{"compound": "2H-Au", "system": "ε_biax = -1.6% in the (11-20) plane", "method": "EAM (force field)", "lowest optical phonon frequency at Γ (imaginary shown as negative) [cm-1]": 45.67}
{"compound": "EuCu2GeS4", "space_group": "P3_121, #152", "method": "PBE+U", "maximum site-projected spin moment [Bohr magnetons]": 6.740}
{"compound": "ordered Sn0.25Si0.75O2", "space_group": "Pmm2, #25", "method": "PBE", "directionally averaged hole effective mass (harmonic mean) [mₑ]": 1.392}
{"compound": "perovskite MgGeO3", "space_group": "Pnma, #62", "system": "+1.5% uniaxial deformation along [001]", "method": "PBEsol", "elastic strain energy [meV per atom]": 1.732, "σ_uniaxial (tensile > 0) [GPa]": 4.323}
{"compound": "CoSbS", "space_group": "P2_13, #198", "method": "PBE0", "calculated minimum direct band gap [eV]": 2.323, "lab value": "CoSbS (pararammelsbergite type, Pbca): band gap = 0.5 eV (thermal gap, from data above 600 K, resistivity vs temperature)"}
{"compound": "InGaS3", "space_group": "R32", "method": "PBEsol", "remark": "doubtful: the gap is so narrow that the bands may be crossed or inverted", "calculated minimum direct band gap [eV]": 0.295, "lab value": "InGaS3 (P61): band gap = 2.73 eV (imaging spectroscopic ellipsometry)"}
{"compound": "GaBN2", "space_group": "P-62m, #189", "system": "P = 1 GPa", "method": "rev-vdW-DF2", "electron effective mass m* [mₑ]": 0.37}
{"compound": "W6ZnSiSe6", "space_group": "P-6, #174", "method": "GFN1-xTB (tight binding)", "mean atomic volume [Å³/atom]": 19.9}